- ordered GaP₀.₅As₀.₅ (space group P3m1), +3.38% shear strain between [11-20] and [1-100]: PBE0-1/3 theoretical band gap 2.62 eV; vs experimental value: unstrained GaP0.5As0.5 (alloy, F-43m): band gap 2.0 eV (300 K)
- Bi1 Se3 Tl1 (space group R3m): PET-OMAD-S+D3(BJ) (machine-learned potential) elastic constant C11 72.44 GPa, elastic constant C12 47.43 GPa, elastic constant C13 42.91 GPa, elastic constant C33 71.47 GPa, elastic constant C44 -0.85 GPa
- Ge1 Rb2 Se4 Zn1 (space group I4̄2m): r2SCAN lowest optical phonon at the zone centre (negative if imaginary) 52.98 cm⁻¹
- Ti2 W1 (space group Cmcm): OFR2 density of states within about 0.2 eV of the Fermi level 1.269 states/eV per atom
- Au1 Sc3 Si2 Zn3 (space group P6̄2m): PBEsol lowest optical phonon at the zone centre (negative if imaginary) 107.7 cm⁻¹, resistivity from phonons at 300 K (in the basal plane) 29.13 μΩ cm, resistivity from phonons at 300 K (along c) 15.89 μΩ cm, electron-phonon coupling constant λ 0.136, electrons' mean free path at 300 K 14.36 nm
- Sc1 Se2 Zn1 (space group P4/mmm): PBEsol bulk modulus 80 GPa
- Cu5 Y1 (space group F4̄3m): SOGGA density of states within about 0.2 eV of the Fermi level 0.553 states/eV per atom
- Mn1 O6 Sn1 Sr2 (space group I4/m), -1.2% biaxial strain in the (001) plane: HSE06 theoretical band gap 2.27 eV